Computed values

Crystal, Space group, Case, observed, Functional, Result
D019 MoIr₃, -, -1.5% equibiaxial strain in (0001), unstrained MoIr3 (P63/mmc): volume 14.29 Å³/atom (diffraction), DFT-r2SCAN, atomic volume 14.2 A^3/atom
Mo₅Co, "C2/m, #12", -, -, DFT-r2SCAN, enthalpy of formation 0.34 eV atom⁻¹